When hafnium oxide (HfO₂) [P4̄3m] is calculated with HSE06, the average volume per atom is 11 Å³/atom. As measured, HfO2 (P21/c) has a volume of 11.53 Å³/atom (diffraction).

When K₂Pt₂In [Immm] is calculated with r2SCAN, the average volume per atom is 26 Å³/atom.